compound & symmetry & method & volume [Å³/atom] & lab value \\
\hline
calcium manganese oxide CaMn$_2$O$_4$ & Pbcm & r2SCAN+U & 11 & volume = 10.91 Å³/atom (300 K, diffraction) \\
magnesium palladium phosphide MgPd$_5$P$_4$ & Pmm2 & r2SCAN+rVV10 & 16 & - \\
Mo5NiP2 & I4/mcm & r2SCAN+rVV10 & 14 & - \\
cubic perovskite barium manganese trioxide & - & r2SCAN+U & 12 & BaMnO3 (P63/mmc): volume = 13.54 Å³/atom (diffraction) \\
intermetallic VCo & Pm-3m & r2SCAN+rVV10 & 12 & - \\
manganese cobalt germanide Mn$_{14}$CoGe & Pm-3m & r2SCAN & 14 & - \\
Mn2O3 & C2/c & r2SCAN+U & 10 & Mn2O3 (Ia-3): volume = 10.43 Å³/atom (diffraction) \\
Os2Si & P63/mmc & r2SCAN & 14 & - \\
intermetallic ScFeRh$_2$ & Fm-3m & r2SCAN & 15 & - \\
Ag$_2$Se (disilver selenide) & C2/m & HSE06 & 28 & Ag2Se (P212121): volume = 19.80 Å³/atom (diffraction) \\
copper nickel platinum oxide CuNi$_2$PtO$_5$ & Imma & r2SCAN+U & 11 & - \\
intermetallic Fe$_2$Ga$_3$Al$_5$ & Cm & r2SCAN & 15 & - \\